DFT results

According to AM05, Au6CuIn2 (001) in P42/mnm (8.0 Å film) (remark: doubtful: it includes the strain energy of another functional's geometry) has a surface energy of 1.37 J/m2.

At the PET-MAD-S 1.6 (machine-learned potential) level, ordered SnS0.2Te0.8 (11-20) in R-3m (6.6 Å film) shows a surface energy of 0.39 J/m2.

According to PBEsol, MgZn3Ge2Si2O12 in P1 has a formation energy of -2.12 eV/atom.

According to r2SCAN, Ag3Pt in C2/m has a density of states within about 0.2 eV of the Fermi level of 0.321 states/eV per atom and a mean Fermi velocity of 8.965 10⁵ m/s.

According to SevenNet-0 (machine-learned potential), Al3Cu3Ni in R3m has a shear modulus (Hill average) of 32.65 GPa, a Young's modulus (Hill average) of 89.07 GPa, an elastic constant C11 of 140.3 GPa, an elastic constant C12 of 82.58 GPa, an elastic constant C13 of 83.43 GPa and an elastic constant C33 of 222.2 GPa.

According to optB88-vdW, Re at the Mo position (Re_Mo) in MoSb4V in Cm (1 in 6) (remark: doubtful: it includes the strain energy of another functional's geometry) has a substitution energy of 1.12 eV.

According to r2SCAN, GaSc2Zn in Fm-3m has a volume of 18.5 Å³/atom.

At the HSE06 level, the (010) surface of Ca2ScOsO6 in P21/c (11.2 Å film) (remark: not the ground state) shows an ionization potential of 5.70 eV.

At the HSE06 level, neutral H in an interstitial position (H_i) in MoTa2 in I4/mmm (27-atom cell, Ta-rich) (remark: doubtful: it includes the strain energy of another functional's geometry) shows a formation energy of -0.56 eV.

At the r2SCAN level, neutral H in an interstitial position (H_i) in Co8Ge in I4/mmm (27-atom cell) shows a largest shift of a host atom of 0.046 Å.

According to PBEsol, ordered GeS0.4Se0.4Te0.2 in R3m has a lowest optical phonon at the zone centre (negative if imaginary) of 44.91 cm⁻¹.

At the r2SCAN level, Al2Au4LaZn in R-3m shows a density of states within about 0.4 eV of the Fermi level of 0.378 states/eV per atom.

At the HSE06 level, a neutral vacant I site (VI) (site 1 of 4) in AlI4Tl in P21/c (24-atom cell, from the pure elements) shows a formation energy of 2.73 eV.

At the HSE06 level, a neutral vacant S site (VS) (site 1 of 2) in ordered GeS0.375Se0.625 in P1 (32-atom cell, from the pure elements) (remark: doubtful: it includes the strain energy of another functional's geometry) shows a formation energy of 2.34 eV.

According to HISS, CoNi3Pt2 (010) in Cm (7.9 Å film) has a work function of 4.42 eV.

According to HSE06+D3, a nanosheet of Mo2S3Se3Ti in Cm (1 layer) has a cleavage energy of 0.35 J/m2.

At the HSE06 level, Cl at the S position (ClS) (site 4 of 4) in In5RbS8 in C2/m (1 in 16) shows a theoretical widest gap near the Fermi level of 2.166 eV and a theoretical gap between filled and empty levels of 0.000 eV.

According to HSE06, AlFe2Zn (100) in I-4m2 (7.2 Å film) has a theoretical band gap of 0.00 eV.

At the HSE06 level, a neutral Ge vacancy in La6SnGe in P4/mmm (32-atom cell) shows a density of states within about 0.4 eV of the Fermi level of 1.010 states/eV per atom.

At the PBEsol+DMFT level, Mo3Pb in Pm-3n shows a theoretical band gap of 0.00 eV.

At the HISS level, a neutral In vacancy in In2GaP2As in P-3m1 (24-atom cell) shows a density of states within about 0.4 eV of the Fermi level of 0.350 states/eV per atom.

According to LDA, Cs3H6Ir in Fm-3m has an electron effective mass of 0.50 m_e.

At the r2SCAN level, As at the P position (AsP) (next to 4 Nb, 4 P and 1 Ta) in ordered Ta0.5Nb0.5SiP in P4mm (1 in 16) shows a substitution energy of 0.33 eV.

According to r2SCAN, Nb at the Ti position (NbTi) (13-fold site) in CIn2Ti4 in I41/amd (1 in 16) has a density of states within about 0.4 eV of the Fermi level of 0.693 states/eV per atom.

At the r2SCAN+rVV10 level, Ir at the Pt position (IrPt) in a sheet of PtSe4 (1 in 4) shows a work function of 5.24 eV.

At the HSE06 level, magnesium acetylide (MgC2) in P42/mnm shows a volume of 12.7 Å³/atom.

According to LDA, B2Ni2PdRu in Fmm2 (remark: doubtful: the average over energy may be far from the value at the Fermi level itself, and can even change the other way) has a density of states within about 0.4 eV of the Fermi level of 0.717 states/eV per atom.

At the HSE06+SOC level, a neutral native Bi interstitial (Bi_i) in BiCl6CsMn in P312 (27-atom cell) shows a theoretical widest gap near the Fermi level of 1.642 eV, a theoretical gap between filled and empty levels of 1.642 eV, a net spin moment of the cell of 14.06 μB, a largest spin moment on one atom of 4.556 μB and a largest orbital moment on one atom, in size of 0.032 μB.

According to r2SCAN, O3PdRa in P63mc has a theoretical widest gap near the Fermi level of 1.827 eV and a theoretical gap between filled and empty levels of 1.827 eV.

According to revTPSS, Sb at the P position (SbP) (next to 1 Al and 3 Ga) in Al2As2GaP in P3m1 (1 in 8) has a theoretical widest gap near the Fermi level of 1.105 eV and a theoretical gap between filled and empty levels of 1.105 eV.

At the HSE06 level, CrMo8W2 (100) in C2/m (15.3 Å film) shows a theoretical band gap of 0.00 eV.

At the r2SCAN level, As3RbZn4 in P4/mmm shows a lattice constant a of 4.150 Å and a lattice constant c of 10.40 Å. As measured, As3RbZn4 (P4/mmm) has a = 4.171, c = 10.355 Å (200 K, diffraction).